Calculated properties

When 3R-MoS2 (uniaxial [0001] strain of +2%) is calculated with r2SCAN+D3(BJ) (remark: without LO-TO splitting), the highest-frequency Γ mode without LO–TO splitting is 471 cm^-1. Experimentally, unstrained MoS2 (P63/mmc) has a highest zone-centre phonon of 470 cm⁻¹ (300 K, infrared reflectivity).
When BaLaNO in R3m, #160 (under biaxial strain of +1.5% in the (10-10) plane) is calculated with r2SCAN meta-GGA (remark: without LO-TO splitting), the highest-frequency Γ mode without LO–TO splitting is 448 cm^-1.
When NbCdI4 in C2/m, #12 (lattice parameters set to VCdI4 values) is calculated with rVV10 (remark: doubtful: the cells may be in different spin or electronic states, so their differences needn't come from the stated change; without LO-TO splitting), the highest-frequency Γ mode without LO–TO splitting is 194 cm^-1.
When Na2ThP2 in P-3m1, #164 (uniaxial [0001] strain of +1.5%) is calculated with DFT (PBEsol) (remark: without LO-TO splitting), the highest-frequency Γ mode without LO–TO splitting is 259 cm^-1.
When CuAgBi in P63mc (on the lattice of CuInBi) is calculated with DFT (PBEsol) (remark: without LO-TO splitting), the highest-frequency Γ mode without LO–TO splitting is 171 cm^-1.
We ran HSE06 hybrid DFT on TiGe2 in P6222, #180 (remark: without LO-TO splitting) and found that its highest-frequency Γ mode without LO–TO splitting is 281 cm^-1.
We ran DFT-LDA on h-BN in P63/mmc, #194 (+4.5% shear, axes [0001] and [1-100]) (remark: doubtful: the differences between the cells may be largely numerical noise or rounding; without LO-TO splitting) and found that its highest-frequency Γ mode without LO–TO splitting is 1388 cm^-1. In the lab, unstrained BN (hexagonal, AA' stacking, P63/mmc) shows a highest zone-centre phonon of 1366 cm⁻¹ (Raman spectroscopy).
We ran DFT (PBEsol) on ScSi2 in Cmcm, #63 (remark: without LO-TO splitting) and found that its highest-frequency Γ mode without LO–TO splitting is 434 cm^-1.
We ran DFT (PBEsol) on NbV2Si6 in C222, #21 (remark: without LO-TO splitting) and found that its highest-frequency Γ mode without LO–TO splitting is 434 cm^-1.
When TiIn3N4 in Pm, #6 is calculated with GFN1-xTB (tight binding) (remark: without LO-TO splitting), the highest-frequency Γ mode without LO–TO splitting is 645 cm^-1.
When AgBO2 in C2/m, #12 is calculated with r2SCAN+rVV10 (remark: without LO-TO splitting), the highest-frequency Γ mode without LO–TO splitting is 1244 cm^-1.
When In2Ga2AlAs5 in I-4m2, #119 (under biaxial strain of +0.8% in the (001) plane) is calculated with PET-OMat-S (machine-learned potential) (remark: without LO-TO splitting), the highest-frequency Γ mode without LO–TO splitting is 342 cm^-1.
We ran DFT (PBEsol) on HgIn2PbBr4 in C2/m, #12 (remark: without LO-TO splitting) and found that its highest-frequency Γ mode without LO–TO splitting is 130 cm^-1.
When RbBe2F5 in C2, #5 (+6.75% shear, axes [001] and [010]) is calculated with DFT (PBEsol) (remark: without LO-TO splitting), the highest-frequency Γ mode without LO–TO splitting is 951 cm^-1.
When Ruddlesden–Popper Sr3Ti2O7 (under biaxial strain of -1.6% in the (001) plane) is calculated with DFT (PBEsol) (remark: without LO-TO splitting), the highest-frequency Γ mode without LO–TO splitting is 666 cm^-1.
When Sr2TiRuO6 in I4/m, #87 (at 20 GPa) is calculated with DFT (PBEsol) (remark: without LO-TO splitting), the highest-frequency Γ mode without LO–TO splitting is 909 cm^-1.
When Ge2SSe3 in Cm, #8 (under biaxial strain of -1.2% in the (001) plane) is calculated with HSE06+D3(BJ) (remark: without LO-TO splitting), the highest-frequency Γ mode without LO–TO splitting is 428 cm^-1.
We ran r2SCAN+D3(BJ) on AsP in P-3m1, #164 (remark: without LO-TO splitting) and found that its highest-frequency Γ mode without LO–TO splitting is 427 cm^-1.
When ThTlInF6 in P-6, #174 is calculated with DFT (PBEsol) (remark: without LO-TO splitting), the highest-frequency Γ mode without LO–TO splitting is 437 cm^-1.
When RhAsSe in Pca21 is calculated with PET-MAD-S 1.6 (machine-learned potential) (remark: without LO-TO splitting), the highest-frequency Γ mode without LO–TO splitting is 275 cm^-1.
When Mo6As5P in P-62m, #189 is calculated with r2SCAN meta-GGA (remark: without LO-TO splitting), the highest-frequency Γ mode without LO–TO splitting is 362 cm^-1.
We ran PET-OMat-S (machine-learned potential) on TiPdGe in F-43m, #216 (remark: without LO-TO splitting) and found that its highest-frequency Γ mode without LO–TO splitting is 243 cm^-1.
We ran r2SCAN meta-GGA on InBiO4 in P2/c, #13 (remark: without LO-TO splitting) and found that its highest-frequency Γ mode without LO–TO splitting is 666 cm^-1.
We ran PET-OMat-S (machine-learned potential) on AuCdCuZn in F-43m, #216 (remark: without LO-TO splitting) and found that its highest-frequency Γ mode without LO–TO splitting is 154 cm^-1.
We ran r2SCAN meta-GGA on Cr3Mo2WB6 in C2, #5 (lattice parameters set to Ta3Mo2WB6 values) (remark: without LO-TO splitting) and found that its highest-frequency Γ mode without LO–TO splitting is 654 cm^-1.
When SrCaCd2 in Fm-3m, #225 (lattice parameters set to SrCaAg2 values) is calculated with PET-MAD-S 1.6 (machine-learned potential) (remark: without LO-TO splitting), the highest-frequency Γ mode without LO–TO splitting is 175 cm^-1.
We ran SevenNet-0 (machine-learned potential) on Ga4Al2NSb5 in P3m1, #156 (remark: without LO-TO splitting) and found that its highest-frequency Γ mode without LO–TO splitting is 585 cm^-1.
We ran DFT (PBEsol) on GaAl2PSb2 in P3m1, #156 (remark: without LO-TO splitting) and found that its highest-frequency Γ mode without LO–TO splitting is 418 cm^-1.
We ran GFN1-xTB (tight binding) on SiGe in C2/m, #12 (at 2 GPa) (remark: without LO-TO splitting) and found that its highest-frequency Γ mode without LO–TO splitting is 437 cm^-1. Experimentally, Si0.5Ge0.5 (diamond-type random alloy, Fd-3m) has a highest zone-centre phonon of 490 cm⁻¹ (film, 300 K, Raman scattering).
We ran r2SCAN meta-GGA on Mg3ZrTi2Pd6 in Immm, #71 (remark: without LO-TO splitting) and found that its highest-frequency Γ mode without LO–TO splitting is 296 cm^-1.
When CF5NS2 in P-1, #2 (at 2 GPa) is calculated with HSE06+D3(BJ) (remark: without LO-TO splitting), the highest-frequency Γ mode without LO–TO splitting is 2017 cm^-1.
When GeC in P-6m2, #187 (-3% biaxial strain parallel to (0001), zero out-of-plane strain) is calculated with GFN1-xTB (tight binding) (remark: without LO-TO splitting), the highest-frequency Γ mode without LO–TO splitting is 950 cm^-1.